DFT results

According to PBEsol, TaV5Ni2 (P-4m2) has an average volume per atom of 12.9 Å³/atom.
According to PET-OMat-S (machine-learned potential), Al2GaB3N6 (P31m) has an average volume per atom of 8.5 Å³/atom.
At the PBEsol level, CdHg2Zn3Te6 (Pmm2) shows an average volume per atom of 31.1 Å³/atom.
At the r2SCAN level, Ta4NiPt3Si4 (P-43m) shows an average volume per atom of 17.0 Å³/atom.
Experiment gives BN (P63/mmc) a volume of 9.04 Å³/atom (diffraction). At the rev-vdW-DF2 level, h-BN shows an average volume per atom of 8.9 Å³/atom.
According to SevenNet-0 (machine-learned potential), AgCuTl2Cl6 (I4/mmm) has an average volume per atom of 26.4 Å³/atom.
According to PET-OMAD-S (machine-learned potential), MgLu3Rh3ZnCu (Pm) has an average volume per atom of 17.7 Å³/atom.
According to PBEsol, HfZr3Se8 (P1) has an average volume per atom of 22.3 Å³/atom.
Experimentally, PdSe2 (Pbca) has a volume of 21.20 Å³/atom (diffraction). At the r2SCAN+D3(BJ) level, 1T-PdSe2 shows an average volume per atom of 19.8 Å³/atom.
According to PET-OMat-S (machine-learned potential), AgCu7 (P4/mmm) has an average volume per atom of 12.6 Å³/atom.
According to r2SCAN, IrPtGe2 (P2_1/m) has an average volume per atom of 16.0 Å³/atom.
According to PET-OMAD-S (machine-learned potential), Ca2Ga3Al (Cm) has an average volume per atom of 20.7 Å³/atom.
According to LDA, Sn4GeSe10 (C2/m) has an average volume per atom of 24.0 Å³/atom.
According to HSE06, HfZr2TiSi4O16 (P-4m2) has an average volume per atom of 10.5 Å³/atom.
At the PBEsol level, AlSnO3 (P-31m) shows an average volume per atom of 13.8 Å³/atom.
At the SevenNet-0 (machine-learned potential) level, Lu2Sc2Cu4O4Se3S (I4mm) shows an average volume per atom of 15.0 Å³/atom.